Mg4PbSiO8 in F-43m, +3% biaxial strain in the (111) plane / mBJ / calculated direct gap Eg,dir: 2.791 eV
NiCo7 in Pmm2, -0.75% equibiaxial strain in (001) / r2SCAN / unit-cell parameter a: 3.971 Å / b lattice parameter: 4.911 Å / cell parameter along the c axis: 4.315 Å / theoretical density: 9.298 g/cm^3 / mean nearest-neighbour (NN) spacing: 2.440 Å / shortest Ni nearest-neighbour distance: 2.438 Å
VNb2KO8 in Pmmn / PBE+U / maximum spin magnetic moment on a single atom: 0.000 μ_B
CoFe5Sc2B2 in P4/mbm / PBE / net spin moment: 0.87 μB per atom
Ga2PAs in Pm / LDA / effective mass of electrons: 0.08 m₀
TiBi2MgO6 in R-3, -1.5% equibiaxial strain in (0001) / vdW-DF / mean atomic volume: 12.8 A^3/atom
CsCl-type AuTi / PBE / mean atomic volume: 17.5 A^3/atom; vs experiment: volume 17.23 Å³/atom (diffraction)
AgRu2Ta in Fm-3m, under 15 GPa / LDA+SOC / calculated electronic band gap: 0.00 eV